{"compound": "monoclinic C3 Si5", "space_group": "Cm, monoclinic", "method": "DFT-r2SCAN", "volume [Å³/atom]": 12.7}
{"compound": "Zr3TiO8", "space_group": "P4/mmm", "method": "DFT-r2SCAN", "a-axis length [Å]": 3.551, "c-axis lattice parameter [Å]": 10.05, "ρ [g/cm3]": 5.891, "mean NN distance [Å]": 2.167}
{"compound": "triclinic B1 H8 Na1 O7", "space_group": "P-1, triclinic", "method": "PBE+D3(BJ)", "volume [Å³/atom]": 8.3, "observed": "volume 8.69 Å³/atom (diffraction)"}
{"compound": "HfMo2CN2", "space_group": "P3m1", "method": "PET-OMat-S (machine-learned potential)", "Hill-averaged shear modulus G_H [GPa]": 86.52, "E_VRH [GPa]": 235.3, "elastic stiffness c11 [GPa]": 455.2, "elastic stiffness c12 [GPa]": 178.4, "elastic stiffness c13 [GPa]": 216.3, "elastic stiffness c33 [GPa]": 381.4}
{"compound": "rhombohedral ordered Mg0.4Zn0.6S0.8Se0.2", "space_group": "R3m, rhombohedral", "method": "DFT-r2SCAN", "remark": "doubtful: it includes the strain energy of another functional's geometry", "ΔH_f [eV per atom]": -1.21}
{"compound": "CoZrN2Cl", "space_group": "F222", "system": "+1.2% biaxial strain in the (001) plane", "method": "DFT-PBEsol", "a-axis length [Å]": 5.100, "b [Å]": 5.309, "c-axis lattice parameter [Å]": 10.94, "ρ [g/cm3]": 4.789, "mean NN distance [Å]": 1.991, "shortest bond length from Co to its first coordination sphere [Å]": 1.776}
{"compound": "ZnGeTi2O6", "space_group": "R3", "system": "-3% biaxial strain in the (0001) plane, other dimensions held", "method": "mBJ", "remark": "doubtful", "CBM effective mass [m_0]": 2.92}
{"compound": "hexagonal Se1 Te1 Ti1", "space_group": "P-6m2, hexagonal", "method": "optB88-vdW", "average DOS within approximately ±0.2 eV of the Fermi level [states/eV per atom]": 0.520}